First-principles data

compound, symmetry, case, theory, result, expt.
W2PtAl5, P4/mmm, -, PBEsol, unit cell dimension a 3.833 angstrom; lattice parameter c 8.148 angstrom; density 9.676 g/cc; average nearest-neighbour interatomic distance 2.711 angstrom, -
PtNiSi2, P21, -, PBEsol, unit cell dimension a 5.795 angstrom; b 5.388 angstrom; lattice parameter c 6.873 angstrom; density 9.592 g/cc; average nearest-neighbour interatomic distance 2.333 angstrom; lattice parameter β (conventional cell) 90.29 deg, -
BaSrRuO4, I4mm, -, PBEsol, unit cell dimension a 3.885 angstrom; lattice parameter c 13.07 angstrom; density 6.564 g/cc; average nearest-neighbour interatomic distance 2.154 angstrom; shortest Sr–neighbor distance in the first coordination shell 2.563 angstrom; maximum first-shell Sr–neighbour separation r_max 2.752 angstrom, -
ordered Hf0.5Zr0.5Cl4, P2, under biaxial strain of +1% in the (100) plane, PBE+D3(BJ), unit cell dimension a 6.182 angstrom; b 7.445 angstrom; lattice parameter c 6.370 angstrom; density 3.321 g/cc; average nearest-neighbour interatomic distance 2.389 angstrom; shortest Cl–neighbor distance in the first coordination shell 2.320 angstrom, -
Y2NiSi4O12, C2/m, -, PBE+U, unit cell dimension a 7.014 angstrom; b 14.57 angstrom; lattice parameter c 4.797 angstrom; lattice parameter β (conventional cell) 101.5 deg, -
TiNiSi4, Amm2, at a pressure of 2 GPa, PBE, unit cell dimension a 3.600 angstrom; b 3.540 angstrom; lattice parameter c 12.52 angstrom; density 4.555 g/cc; average nearest-neighbour interatomic distance 2.461 angstrom; shortest Ni–neighbor distance in the first coordination shell 2.439 angstrom, -
GaAlAsSb, R3m, -, PBE, unit cell dimension a 4.223 angstrom; lattice parameter c 20.76 angstrom; density 4.559 g/cc; average nearest-neighbour interatomic distance 2.547 angstrom; shortest Sb–neighbor distance in the first coordination shell 2.627 angstrom; maximum first-shell Sb–neighbour separation r_max 2.691 angstrom, -
MnFePdNi5, Immm, -, PBEsol, unit cell dimension a 5.057 angstrom; b 5.060 angstrom; lattice parameter c 7.100 angstrom; density 9.335 g/cc; average nearest-neighbour interatomic distance 2.520 angstrom; shortest Ni–neighbor distance in the first coordination shell 2.520 angstrom, -
Ba2SI2, Ibam, -1.5% uniaxial strain along [010], PBE, unit cell dimension a 8.777 angstrom; b 13.29 angstrom; lattice parameter c 7.895 angstrom; density 4.043 g/cc; average nearest-neighbour interatomic distance 3.198 angstrom; shortest Ba–neighbor distance in the first coordination shell 2.994 angstrom, -
ilmenite-type MnSnO3, -, -, r2SCAN, unit cell dimension a 5.370 angstrom; lattice parameter c 14.50 angstrom; density 6.101 g/cc; average nearest-neighbour interatomic distance 2.062 angstrom; shortest Mn–neighbor distance in the first coordination shell 2.118 angstrom; maximum first-shell Mn–neighbour separation r_max 2.327 angstrom, "a = 5.359, c = 14.505 Å (diffraction)"
SnSi2CGe2, P3m1, under biaxial strain of -2% in the (0001) plane, r2SCAN, unit cell dimension a 3.724 angstrom; lattice parameter c 9.402 angstrom; density 4.884 g/cc; average nearest-neighbour interatomic distance 2.170 angstrom; shortest Ge–neighbor distance in the first coordination shell 2.323 angstrom; maximum first-shell Ge–neighbour separation r_max 2.639 angstrom, -
Cu2SnS3, Cm, -1% uniaxial strain along [100], r2SCAN, unit cell dimension a 6.597 angstrom; b 11.61 angstrom; lattice parameter c 6.636 angstrom; density 4.728 g/cc; average nearest-neighbour interatomic distance 2.302 angstrom; shortest S–neighbor distance in the first coordination shell 2.242 angstrom, "unstrained Cu2SnS3 (cubic, F-43m): density 4.68 g/cm³ (experimental, not X-ray)"
RhNiAl2, P4/mmm, at a pressure of 6 GPa, PBE, unit cell dimension a 2.930 angstrom; lattice parameter c 5.802 angstrom; density 7.186 g/cc; average nearest-neighbour interatomic distance 2.511 angstrom; shortest Ni–neighbor distance in the first coordination shell 2.493 angstrom; maximum first-shell Ni–neighbour separation r_max 2.493 angstrom, -
purple plague (AuAl2), Fm-3m, -, PBEsol, unit cell dimension a 6.000 angstrom; density 7.715 g/cc; average nearest-neighbour interatomic distance 2.598 angstrom, "a = 6.01 Å (fluorite type), density 7.5 g/cm³ (C1)"
Ta2NbWRu4, P4mm, at a pressure of 4 GPa, r2SCAN, unit cell dimension a 2.979 angstrom; lattice parameter c 13.89 angstrom; density 14.04 g/cc; average nearest-neighbour interatomic distance 2.688 angstrom; shortest W–neighbor distance in the first coordination shell 2.632 angstrom; maximum first-shell W–neighbour separation r_max 2.979 angstrom, -
Au2Ge2Te5, P-3m1, -, PBE, unit cell dimension a 4.213 angstrom; lattice parameter c 15.28 angstrom; density 8.320 g/cc; average nearest-neighbour interatomic distance 2.916 angstrom, -